Computed values

When PtNiSi2 (space group Pmc21) is calculated with DFT-PBEsol (remark: doubtful: it includes the strain energy of another functional's geometry), the enthalpy of formation is -0.6 eV atom⁻¹.

When a neutral Ti vacancy (next to 3 C) in trigonal In2Ti4CN (space group P-3m1, no. 164) (32-atom supercell, referenced to the pure elements) is calculated with DFT-PBEsol, the formation energy is 5.2 eV.

We ran PBE+D3(BJ) on a 2D sheet of trigonal scandium indium selenide (ScInSe3) (space group P3m1, no. 156) (3-layer) and found that its calculated energy band gap is 0.0 eV.

When trigonal cadmium mercury zinc telluride (CdHgZnTe3) (space group P3m1, no. 156) is calculated with Stillinger-Weber (force field), the elastic stiffness constant C44 is 14.57 GPa, the VRH Poisson's ratio is 0.329, the polycrystalline longitudinal sound velocity is 3.262 km/s, the aggregate shear-wave velocity V_S is 1.646 km/s and the Debye temperature from elastic wave velocities is 173.3 K.

We ran DFT-PBEsol on the (11-20) facet of trigonal yttrium copper telluride (YCuTe2) (space group P3m1, no. 156) (slab thickness = 8.6 Å) and found that its surface energy is 0.6 J/m2.

When the (0 1 0) facet of orthorhombic Ta-W compound TaW (space group Cmmm, no. 65) (slab thickness = 13.9 Å) is calculated with DFT-PBEsol (remark: doubtful: it includes the strain energy of another functional's geometry), the surface energy is 3.0 J/m2.

When a neutral O interstitial in alpha-Cs3Sb2Cl9 (space group P321) (28-atom cell) is calculated with DFT-PBE, the largest displacement of a host atom is 0.783 Å.

When Sb substituting for Ge in Ge2SiN4 (space group I-42d) (1 in 8) is calculated with SevenNet-l3i5 (machine-learned potential), the energy of substitution is 2.5 eV.

In experiments on SiO2 (amorphous), the ionisation energy is 9.4 eV. We ran HSE06@PBE on the (1 1 0) facet of tetragonal silicon dioxide (SiO2) (space group I-4, no. 82) (slab thickness = 6.3 Å) and found that its ionization potential is 9.5 eV.

We ran DFT-r2SCAN on HfTi2NbN4 (space group P-1) and found that its density of states within about 0.4 eV of the Fermi energy is 0.382 states/eV per atom.

When monoclinic magnesium cadmium zinc oxide (Mg2CdZn3O6) (space group C2, no. 5) is calculated with DFT-PBE, the enthalpy of formation is -1.7 eV atom⁻¹.

We ran DFT-PBE on a neutral Al-on-Sc antisite defect (site 2 of 2) in monoclinic scandium yttrium aluminum oxide (Sc2YAlO6) (space group Cm, no. 8) (30-atom supercell, referenced to the pure elements) (remark: doubtful: it includes the strain energy of another functional's geometry) and found that its formation energy is 1.7 eV.

We ran DFT (LDA) on a 2D sheet of rhombohedral indium zinc sulfide (2-layer) (remark: doubtful) and found that its electron work function is 7.3 eV.

We ran r2SCAN+rVV10 on a 2D sheet of 1T-hafnium disulphide (space group P-3m1, no. 164) (4-layer) and found that its ionization potential is 6.6 eV.

When the (11-20) facet of trigonal Al2GaP2As (space group P3m1, no. 156) (slab thickness = 5.9 Å) is calculated with DFT-PBE (remark: doubtful: it includes the strain energy of another functional's geometry), the surface energy is 0.9 J/m2.

We ran PW91 on the (100) surface of CuAs2 (space group Pnnm) (4.7 Å film) (remark: doubtful: it includes the strain energy of another functional's geometry) and found that its surface energy is 0.9 J/m2.

Experiment gives bulk ZrTiO4 (alloy, Pbcn) a band gap of 3.65 eV (diffuse reflectance at room temperature). When the (100) surface of ZrTiO4 (space group I-4m2) (7.8 Å film) is calculated with DFT-HSE06, the calculated energy band gap is 4.6 eV.

When the (11-20) facet of trigonal Ti-Co-Ni-Al compound TiCoNi2Al2 (space group P3m1, no. 156) (slab thickness = 8.2 Å) is calculated with vdW-DF2, the calculated energy band gap is 0.0 eV.

When the (1 1 1) facet of cubic platinum(IV) sulfide (PtS2) (space group Pa-3, no. 205) (slab thickness = 10.1 Å) is calculated with DFT-PBE (remark: doubtful: the gap is so narrow that the bands may be crossed or inverted), the calculated smallest direct gap is 0.067 eV.

When a Ga atom occupying a Si lattice site (site 1 of 2) in tr6-calcium disilicide (site fraction 1/16) is calculated with DFT-PBEsol, the density of states within about 0.4 eV of the Fermi energy is 0.181 states/eV per atom.

We ran PET-OMAD-S (machine-learned potential) on AlB2-type yttrium diboride (space group P6/mmm, no. 191) and found that its compression modulus is 154 GPa.

When hexagonal Mg2STe (space group P-6m2, no. 187) is calculated with DFT (LDA), the cell volume per atom is 21 Å3/atom.

When a C atom occupying a N lattice site in cubic germanium(IV) nitride (Ge3N4) (space group I-43d, no. 220) (6.25% C substitution) is calculated with vdW-DF-C09, the total magnetization of the cell is 1 μ_B and the highest spin moment of any atom is 0.642 μ_B.

We ran DFT-r2SCAN on the (11-20) facet of rhombohedral Mg2AsI (space group R3m, no. 160) (slab thickness = 11.2 Å) and found that its electron affinity (EA) is 3.5 eV.

When orthorhombic yttrium aluminum oxide (Y3AlO6) (space group Cmc21, no. 36) is calculated with mBJ, the calculated energy band gap is 6.0 eV.

When monoclinic platinum nickel germanide (PtNiGe2) (space group P21/m, no. 11) is calculated with DFT-PBEsol, the density of states within about 0.2 eV of the Fermi energy is 0.365 states/eV per atom.

We ran DFT-PBEsol on a Zr atom occupying a Nb lattice site in trigonal NbTaCN (space group P3m1, no. 156) (11.1% Zr substitution) and found that its density of states within about 0.4 eV of the Fermi energy is 0.383 states/eV per atom.

In experiments on the (110) surface of AlSb (F-43m), the ionisation energy is 5.22 eV ((110) face). We ran HSE06@PBE on the (1 1 0) facet of cubic aluminium antimonide (AlSb) (space group F-43m, no. 216) (slab thickness = 4.4 Å) and found that its ionization potential is 5.5 eV.

We ran DFT-PBE on the (010) surface of Nb2AsP (space group Imm2) (3.4 Å film) and found that its electron affinity (EA) is 4.8 eV.

When a (111) film of Ni (about 10 Å thick, with Fe for the outermost Ni) is calculated with DFT-PBEsol, the average distance from each atom to its closest neighbor is 2.451 Å, the thickness between the outermost atoms is 8.084 Å and the minimum distance d_min from a substitution site to any atom in the rest of the slab is 2.458 Å.

When monoclinic PbSn4GeTe6 (space group C2/m, no. 12) is calculated with mBJ, the calculated energy band gap is 0.5 eV.

We ran DFT-HSE06 on rhombohedral cadmium zinc oxide (CdZnO2) (space group R3m, no. 160) and found that its calculated energy band gap is 1.4 eV.